Compound  Symmetry  System  Functional  Result  expt.
hexagonal WSi2  -  -  HSE  calculated Eg (direct) 1.176 eV  -
TiSnSe4  P3m1  -  r2SCAN+rVV10  G_VRH 19.66 GPa; VRH Young's modulus 49.60 GPa; stiffness matrix element C11 117.8 GPa; stiffness matrix element C12 29.84 GPa; stiffness matrix element C13 11.21 GPa  -
Ti4CrC5  R-3m  under biaxial strain of -0.5% in the (0001) plane  GGA-PBE  strain along the (0001) plane normal 0.295 %  -
1T-PdSe2  -  -  r2SCAN+rVV10  cell volume per atom 19.9 Å³/atom  PdSe2 (Pbca): volume 21.20 Å³/atom (diffraction)